First-principles data

crystal & space group & system & theory & remark & result & measured \\
\hline
tin antimonide & Pmna & -2% biaxial strain parallel to (001) & DFT (PBEsol) & doubtful: the k-mesh, or the interpolation on it, may be too coarse & density of states within about 0.2 eV of the Fermi energy 0.526 states/eV per atom & - \\
beta-gallium nitride & - & - & mBJ & - & conduction-band effective mass 0.22 mₑ & electron mass 0.15 m_e (zincblende, band edge) \\
Mn$_{3}$CdSe$_{4}$ & P3m1 & +2.4% biaxial strain parallel to (0001) & DFT (PBE) & - & total magnetic moment per atom 1.9 μB per atom & - \\
antifluorite silver telluride & Fm$\bar{3}$m & - & PET-OMat-S (machine-learned potential) & - & average volume per atom 26 Å^3/atom & Ag2Te (P21/c): volume 22.61 Å³/atom (diffraction) \\
Mn2SSe & C2/m & - & DFT (PBEsol) & doubtful: the gap is so narrow that the bands may be inverted & conduction-band effective mass 0.79 mₑ & - \\
normal spinel zinc orthostannate & - & - & MACE-MPA-0 (machine-learned potential) & - & average volume per atom 12 Å^3/atom & - \\
copper indium sulfide & Pmn2$_{1}$ & - & DFT (PBE) & - & shear modulus (VRH average) 23.16 GPa; E$_{VRH}$ 61.53 GPa; isotropic Poisson ratio (VRH) 0.329; polycrystalline longitudinal elastic wave velocity v$_{l}$ 4.452 km s⁻¹; isotropic aggregate V$_{S}$ 2.250 km s⁻¹; elastic Debye temperature θ$_{D}$ 268.0 K & CuInS2 (I-42d): Debye temperature 273 K (calorimetric, low-temperature heat capacity) \\
MoW$_{2}$O$_{9}$ & Cmmm & -0.75% biaxial strain parallel to (001) & DFT (PBEsol) & doubtful: the gap is so narrow that the bands may be inverted & reciprocal of the direction-averaged inverse hole effective mass 1.875 mₑ & - \\
silicon carbide & P3m1 & applied [0001]–[1$\bar{1}$00] shear of +1.12% & Vashishta (force field) & - & energy relative to the unstrained structure 0.506 meV atom⁻¹; tangential stress 1.412 GPa & - \\
rhombohedral potassium niobate & R3m & +1% biaxial strain parallel to (0001) & CHGNet 0.3.0 (machine-learned potential) & - & energy relative to the unstrained structure 1.619 meV atom⁻¹; half-trace of the in-plane stress tensor (compression negative) 1.815 GPa & - \\
AlNiLa$_{2}$O$_{6}$ & P4/mmm & - & MACE-MPA-0 (machine-learned potential) & - & elastic stiffness coefficient c$_{44}$ 117.1 GPa; isotropic Poisson ratio (VRH) 0.265; polycrystalline longitudinal elastic wave velocity v$_{l}$ 6.890 km s⁻¹; isotropic aggregate V$_{S}$ 3.896 km s⁻¹; elastic Debye temperature θ$_{D}$ 573.5 K & - \\
w-BN & P63mc & - & rSCAN & - & calculated band-gap energy 5.7 eV & BN (hexagonal, P63/mmc): band gap 6.4 eV (approximate) \\
InGaAlSb3 & P3m1 & -2% uniaxial strain along [1-100] & DFT (PBEsol) & - & average transverse strain 0.569 % & - \\
Ga$_{2}$AlIn$_{3}$As$_{6}$ & P31m & - & PET-OMAD-S (machine-learned potential) & - & lowest optical phonon frequency at Γ (imaginary shown as negative) 46.09 cm⁻¹ & - \\
tetradymite-type Sb2SeTe2 & R-3m & - & hybrid DFT (HSE06) & doubtful: the step to a band edge, which was taken from another method's bands, may not hold here & calculated band-gap energy 0.0 eV & band gap 0.34 eV (296 K, optical transmission) \\
C$_{2}$Si$_{3}$ & R$\bar{3}$m & - & DFT (PBEsol) & - & average volume per atom 12 Å^3/atom & - \\
α-PbO & P4/nmm & -1.5% biaxial strain in the (001) plane & hybrid DFT (HSE06) & - & calculated smallest valence-to-conduction band gap at the same k-point 3.144 eV & unstrained PbO (P4/nmm): smallest direct gap 2.84 eV (300 K, optical absorption) \\
MoReS$_{2}$Se$_{2}$ & P3m1 & - & optB88-vdW & - & density of states within about 0.2 eV of the Fermi energy 0.487 states/eV per atom & - \\
Ti$_{2}$LaKO$_{6}$ & Fm$\bar{3}$m & - & mBJ & doubtful: the cells may differ in a second way, such as a distortion that only some of them made, so their differences needn't come from the stated change & calculated band-gap energy 2.7 eV & - \\
Mn$_{2}$Au$_{2}$AsSb & P4mm & - & DFT (PBEsol) & - & average volume per atom 18 Å^3/atom & - \\
NiCo$_{2}$RuSi$_{8}$ & Pmmm & +1.5% biaxial strain parallel to (001) & DFT (r2SCAN) & - & first-shell Ru bond distance (max.) 2.451 Å; lattice strain perpendicular to the (001) planes -1.690 % & - \\
SiGe & Pmma & -3% biaxial strain parallel to (010) & rSCAN & - & energy relative to the unstrained structure 24.76 meV atom⁻¹; half-trace of the in-plane stress tensor (compression negative) -6.327 GPa & - \\
cubic perovskite STO & - & uniaxial strain ε = +1.5% along [111] & rigid-ion Morse (force field) & - & lowest optical phonon frequency at Γ (imaginary shown as negative) 157.0 cm⁻¹ & - \\
titanium dioxide & P4$_{2}$/nmc & fixed HfO$_{2}$ cell & rSCAN & - & calculated smallest valence-to-conduction band gap at the same k-point 2.432 eV & unstrained TiO2 (anatase, I41/amd): smallest direct gap 3.98 eV (experiment quoted from earlier work) \\